Computed values

CIN in R3m (at 4 GPa) was studied in DD-RSH-CAM, where its calculated electronic band gap equals 6.3 eV. When Cu2ZnI4 (I-42m) is measured, the band gap is 3.1 eV (film, optical absorption). Within r²SCAN-L, Cu2ZnI4 in Fmm2 is found to have a calculated electronic band gap of 1.9 eV. HgPb2S2Te in Cm was studied in DFT-PBEsol, where its calculated electronic band gap equals 0.3 eV. Within DFT-PBEsol, In2Au3Pd3 in Pmmm is found to have a calculated electronic band gap of 0.0 eV. Within DFT-PBEsol, CrSc3N4 in P2/c (remark: doubtful: the gap is so narrow that the bands may be crossed or inverted) is found to have a calculated electronic band gap of 0.0 eV. Within DFT-HSE06, Cs8SeSTe2 in P2/m (on the lattice of Rb8SeSTe2) is found to have a calculated electronic band gap of 2.8 eV. MoTaSi2C4 in P3m1 (at 2 GPa) was studied in DFT-PBEsol, where its calculated electronic band gap equals 0.0 eV. Within DFT-HSE06, ordered Si0.75Ge0.25C in Amm2 (at 12 GPa) is found to have a calculated electronic band gap of 2.8 eV. As measured, RbF (Fm-3m) has a band gap of 10.3 eV (NaCl structure). rock-salt RbF in Fm-3m was studied in HSE06@PBE, where its calculated electronic band gap equals 7.8 eV. Within DFT-PBEsol, CoIrTi4 in P4/mmm is found to have a calculated electronic band gap of 0.0 eV. Within DFT-HSE06, Bi2CdMgLi2 in P-4m2 is found to have a calculated electronic band gap of 0.3 eV. In the lab, Zn2MgO3 (alloy, P63mc) shows a band gap of 3.99 eV (film, optical transmission). Within evGW0@r²SCAN, Zn2MgO3 in P3m1 (+2.4% uniaxial strain along [11-20]) is found to have a calculated electronic band gap of 3.4 eV. Ge2SeTe in P21/m (+2.25% shear strain between [100] and [010]) was studied in HSE06@PBE (remark: doubtful: the k-points may have missed a band edge, or a crossing of bands), where its calculated electronic band gap equals 0.5 eV. When GeO2 (P3121) is measured, the band gap is 6.6 eV (hexagonal, quartz type). Within MN12-SX, quartz-type GeO2 is found to have a calculated electronic band gap of 5.2 eV. Within PBEsol+DMFT, TiMoMgC in P63mc is found to have a calculated electronic band gap of 0.0 eV. Measurements on HgYCsSe3 (Cmcm) find a band gap of 2.54 eV (orthorhombic, single crystal, (001) face, measured on (001) crystal face). HgYCsSe3 in Cmcm was studied in evGW0@r²SCAN, where its calculated electronic band gap equals 2.7 eV. Within DD-RSH-CAM, C2H2N6O4 in P21/c (at 1.5 GPa) is found to have a calculated electronic band gap of 7.1 eV. NbSc2B6 in P6/mmm (+3.6% shear strain between [11-20] and [1-100]) was studied in DFT-PBEsol, where its calculated electronic band gap equals 0.0 eV. Within HSEsol, CH8N4O4Se in P-1 is found to have a calculated electronic band gap of 5.9 eV. When V2O5 (Pmmn) is measured, the band gap is 2.3 eV. Within DFT-HSE06, alpha-V2O5 (remark: doubtful: it relaxed to a cell whose proportions differ from the given one's by over 8%) is found to have a calculated electronic band gap of 3.7 eV. CO2 in Pbcn was studied in PBEsol+D3(BJ), where its calculated electronic band gap equals 6.6 eV. Within DFT-r2SCAN, Hg2SnMg2S5 in R3m (at 4 GPa) is found to have a calculated electronic band gap of 0.0 eV. When Cu2O (Pn-3m) is measured, the band gap is 2.2 eV (direct). Within DD-r²SCANH, Cu2O in Fd-3m is found to have a calculated electronic band gap of 4.1 eV. AlCdRh4Sc2 in P4/mmm (on the lattice of Sc2Rh4TlAl) was studied in DFT-PBEsol, where its calculated electronic band gap equals 0.0 eV.